DFT results

Ni2In3 (space group #164) / r2SCAN meta-GGA / formation energy: -0.22 eV per atom [experiment: formation enthalpy -104 kJ/mol, or -0.215 eV per atom (at 298 K)]